Calculated properties

[HSE06] orthorhombic Li3GaP2 (Cmce): computed direct gap Eg^dir = 1.95 eV [experiment: band gap 2.18 eV (powder, UV-Vis reflectance)]
[HSE06] rhombohedral rubidium hexafluoroarsenate (R-3): computed direct gap Eg^dir = 8.18 eV, mass per unit volume = 3.47 g/cm3, signed distance to the hull of all other phases (positive above) = -249 meV/atom
[r2SCANh] orthorhombic La3Ti2N5I2 (Cmmm): computed direct gap Eg^dir = 2.09 eV, mass per unit volume = 5.64 g/cm3, signed distance to the hull of all other phases (positive above) = -109 meV/atom
[PBE] orthorhombic Li4CoO4 (Cmcm): computed direct gap Eg^dir = 0.69 eV
[HSE06] orthorhombic K2LiGaAs2 (Ibam): computed direct gap Eg^dir = 1.86 eV
[HSE06] trigonal Cs2Al2As2O7 (P-3m1): computed direct gap Eg^dir = 5.55 eV
[HSE06] tetragonal BaMg4SiAs2 (P4/mmm): computed direct gap Eg^dir = 0.84 eV
[HSE06] ThI3Cl (P21/c): computed direct gap Eg^dir = 3.17 eV
[HSE06] orthorhombic antimony trifluoride (Pnma): computed direct gap Eg^dir = 5.85 eV
[HSE06] RbTlSe (C2/m): computed direct gap Eg^dir = 1.99 eV
[r2SCAN+rVV10] CsEu2Br4Cl (I4/mcm): computed direct gap Eg^dir = 1.14 eV
[HSE06] rhombohedral Rb2AgI (R-3m): computed direct gap Eg^dir = 2.14 eV